According to HSE06 hybrid DFT, Sc(Al) in chalcopyrite silver aluminium sulfide (10% Sc substitution) has a lattice constant a of 5.745 Å, a lattice constant c of 10.52 Å, a mean distance from the doped site to its 4 nearest neighbours of 2.434 Å and a change in volume per atom of 1.392 %. At the r2SCAN meta-GGA level, Si(Ge) (site 1 of 2) in Y8Ge5Te (I-4, tetragonal) (1 out of 10) shows a lattice constant a of 8.933 Å, a lattice constant c of 8.820 Å, a mean distance from the doped site to its 8 nearest neighbours of 3.044 Å and a change in volume per atom of -0.147 %. At the r2SCAN meta-GGA level, PtRh2Sc3 (P4/mmm, tetragonal) shows a lattice constant a of 3.228 Å, a lattice constant c of 9.757 Å, a density of 8.748 g/cm³, a mean distance to the nearest neighbour of 2.798 Å and a shortest distance between two atoms of 2.794 Å. According to r2SCAN meta-GGA, Zr substituting for Y (next to 2 Au and 4 Se) in Y5AuSe4 (I4/m) (1 in 20) has a lattice constant a of 9.149 Å, a lattice constant c of 5.805 Å, a mean distance from the doped site to its 6 nearest neighbours of 2.836 Å and a change in volume per atom of -0.929 %. According to r2SCAN meta-GGA, F(C) (next to 6 Zr) in TiZr5C6 (P-1, triclinic) (1 out of 18) has a lattice constant a of 3.300 Å, a lattice constant b of 6.597 Å, a lattice constant c of 7.374 Å, a mean distance from the doped site to its 6 nearest neighbours of 2.464 Å and a change in volume per atom of 0.506 %. At the HSE06 hybrid DFT level, P(O) (next to 1 O) in LuO2 (C2/m, monoclinic) (1 out of 16) shows a lattice constant a of 6.851 Å, a lattice constant b of 3.598 Å, a lattice constant c of 6.262 Å, a mean distance from the doped site to its nearest neighbour of 1.602 Å and a change in volume per atom of 4.840 %. According to r2SCAN meta-GGA, As(Si) (site 3 of 3) in Pt3CoSc2Si4 (P-4m2, tetragonal) (1 out of 16) has a lattice constant a of 3.843 Å, a lattice constant c of 10.54 Å, a mean distance from the doped site to its 5 nearest neighbours of 2.460 Å and a change in volume per atom of 0.461 %. At the r2SCAN meta-GGA level, Ti4SiC2Sb (P-6m2) shows a lattice constant a of 3.142 Å, a lattice constant c of 12.99 Å, a density of 5.462 g/cm³, a mean distance to the nearest neighbour of 2.299 Å and a shortest distance between two atoms of 2.129 Å. At the r2SCAN meta-GGA level, Hg substituting for In in Cs2KInCl6 (Fm-3m) (1 in 4) shows a lattice constant a of 10.99 Å, a mean distance from the doped site to its 6 nearest neighbours of 2.575 Å and a change in volume per atom of 0.400 %. According to r2SCAN meta-GGA, Ga(S) in K2SCl6 (C2/m, monoclinic) (1 out of 4) has a lattice constant a of 11.89 Å, a lattice constant b of 6.866 Å, a lattice constant c of 6.868 Å, a mean distance from the doped site to its 6 nearest neighbours of 2.374 Å and a change in volume per atom of -0.481 %. According to r2SCAN meta-GGA, Co(Fe) (4-fold site) in Fe3B2 (P4/mbm, tetragonal) (1 out of 24) has a lattice constant a of 5.513 Å, a lattice constant c of 2.898 Å, a mean distance from the doped site to its 4 nearest neighbours of 2.178 Å and a change in volume per atom of -0.366 %. At the r2SCAN meta-GGA level, Pt substituting for Ir in SrLaIr (P21/m) (1 in 8) shows a lattice constant a of 5.620 Å, a lattice constant b of 4.652 Å, a lattice constant c of 7.706 Å, a mean distance from the doped site to its 7 nearest neighbours of 3.088 Å and a change in volume per atom of 0.938 %. At the r2SCAN meta-GGA level, Sr2RuTlO6 (C2/m) (remark: not the ground state) shows a lattice constant a of 9.897 Å, a lattice constant b of 5.733 Å and a lattice constant c of 5.855 Å. According to r2SCAN meta-GGA, Cu4Ni3Co (P-4m2, tetragonal) has a lattice constant a of 3.557 Å and a lattice constant c of 6.984 Å. At the r2SCAN meta-GGA level, Fe(Pt) in Cu6AuPt (P4/mmm, tetragonal) (1 out of 4) shows a lattice constant a of 3.706 Å, a lattice constant c of 7.382 Å, a mean distance from the doped site to its 12 nearest neighbours of 2.573 Å and a change in volume per atom of -0.571 %. According to r2SCAN meta-GGA, SnSi3Ge4 (Fmm2, orthorhombic) has a lattice constant a of 8.044 Å, a lattice constant b of 16.07 Å and a lattice constant c of 11.36 Å. According to r2SCAN meta-GGA, F substituting for O in LiH2OCl (Pmma) (1 in 8) has a lattice constant a of 5.998 Å, a lattice constant b of 3.871 Å and a lattice constant c of 5.131 Å. According to r2SCAN meta-GGA, As substituting for Te (site 4 of 5) in Hg5ZnSeTe5 (P1) (1 in 15) has a lattice constant a of 4.498 Å, a lattice constant b of 9.037 Å, a lattice constant c of 10.18 Å, a mean distance from the doped site to its 4 nearest neighbours of 2.526 Å and a change in volume per atom of -1.522 %. According to r2SCAN meta-GGA, Ru(Co) (12-fold site) in Al5Co2 (P63/mmc, hexagonal) (1 out of 8) has a lattice constant a of 7.638 Å, a lattice constant c of 7.583 Å, a mean distance from the doped site to its 12 nearest neighbours of 2.643 Å and a change in volume per atom of 1.564 %. At the r2SCAN meta-GGA level, HfPdAs (P-62m) shows a lattice constant a of 6.696 Å, a lattice constant c of 3.935 Å, a density of 11.73 g/cm³, a mean distance to the nearest neighbour of 2.576 Å and a shortest distance between two atoms of 2.489 Å. According to r2SCAN meta-GGA, Ta(Nb) in NbTi2B4 (Immm, orthorhombic) (1 out of 5) has a lattice constant a of 3.061 Å, a lattice constant b of 3.283 Å, a lattice constant c of 13.81 Å, a mean distance from the doped site to its 12 nearest neighbours of 2.438 Å and a change in volume per atom of -0.130 %. At the DFT (PBEsol) level, hcp silver shows a lattice constant a of 2.865 Å and a lattice constant c of 4.704 Å. Experimentally, it has a = 2.93, c = 4.79 Å (diffraction). According to r2SCAN meta-GGA, Zr substituting for La (9-fold site) in La8As5P (I-4) (1 in 16) has a lattice constant a of 9.105 Å, a lattice constant c of 9.213 Å, a mean distance from the doped site to its 9 nearest neighbours of 3.249 Å and a change in volume per atom of -1.821 %. According to r2SCAN meta-GGA, In7AlP8 (Fmm2) has a lattice constant a of 8.273 Å, a lattice constant b of 16.55 Å and a lattice constant c of 11.69 Å. At the r2SCAN meta-GGA level, In5Ag8Ni (Amm2, orthorhombic) (remark: doubtful: the k-mesh, or the interpolation on it, may be too coarse) shows a lattice constant a of 4.626 Å, a lattice constant b of 3.082 Å and a lattice constant c of 36.47 Å. According to r2SCAN meta-GGA, SrCa2Pt9 (C2/m) has a lattice constant a of 9.384 Å, a lattice constant b of 5.419 Å and a lattice constant c of 9.330 Å. According to r2SCAN meta-GGA, Na(Rb) in KRbS (Pnma, orthorhombic) (1 out of 8) has a lattice constant a of 8.084 Å, a lattice constant b of 5.002 Å, a lattice constant c of 9.499 Å, a mean distance from the doped site to its 11 nearest neighbours of 3.587 Å and a change in volume per atom of -1.523 %. According to r2SCAN meta-GGA, Pd2Ca2Si (Fdd2, orthorhombic) has a lattice constant a of 9.906 Å, a lattice constant b of 15.15 Å and a lattice constant c of 5.598 Å. According to HSE06 hybrid DFT, Cd substituting for Mn (site 2 of 2) in CaMn2SnO6 (R3) (1 in 8) has a lattice constant a of 5.269 Å, a lattice constant c of 14.71 Å, a mean distance from the doped site to its 6 nearest neighbours of 2.301 Å and a change in volume per atom of 1.436 %. At the r2SCAN meta-GGA level, Ca3Au9Sn2 (C2/m) shows a lattice constant a of 14.11 Å, a lattice constant b of 10.57 Å and a lattice constant c of 4.288 Å. According to r2SCAN meta-GGA, In(Sb) in Pd6Ca2Sb3 (P31m, trigonal) (1 out of 9) has a lattice constant a of 7.662 Å, a lattice constant c of 4.525 Å, a mean distance from the doped site to its 5 nearest neighbours of 2.650 Å and a change in volume per atom of -0.383 %. According to r2SCAN meta-GGA, stannite Cu2CdSiTe4 (I-42m) has a lattice constant a of 6.176 Å and a lattice constant c of 11.78 Å. Measurements on it find a = 6.11 Å (tetragonal).